Computed values

Formula & Space group & Case & Method & Remark & Result & measured \\
\hline
tetragonal barium dioxide & I4/mmm, tetragonal & - & DFT (r2SCAN) & - & volume 17 Å³/atom & volume = 16.33 Å³/atom (diffraction) \\
SnGeSi$_{6}$ & R3m, rhombohedral & - & DFT (LDA) & - & calculated smallest direct gap 0.216 eV & - \\
YScGaN$_{3}$ & P3m1, trigonal & - & r2SCAN+D3(BJ) & - & hole mass (harmonic mean over directions) 0.675 m_e; shear modulus (Hill average) 87.79 GPa; Young's modulus (Hill average) 230.0 GPa; elastic constant C11 360.3 GPa; elastic constant C12 145.5 GPa & - \\
B$_{3}$Al$_{5}$N$_{8}$ & Cm, monoclinic & - & PET-OMat-S (machine-learned potential) & - & volume 9 Å³/atom & - \\
As & Cmce & +3% uniaxial strain along [001], other dimensions held & LDA (VWN) & - & density of states within about 0.2 eV of the Fermi level 0.057 states/eV per atom & - \\
ScIn2GaN4 & P3m1 & at 10 GPa & DFT (PBEsol) & - & calculated band gap 1.0 eV & - \\
InSe (indium(II) selenide) & - & free-standing 2D crystal, both in-plane lattice constants changed by -1.5% & HSE06@PBE & - & ionization energy 6.5 eV & - \\
TiMoS3Se & P3m1 & -1.5% uniaxial strain along [11-20] & GFN1-xTB (tight binding) & doubtful: it relaxed to a cell whose proportions differ from the given one's by over 8% & volume 18 Å³/atom & - \\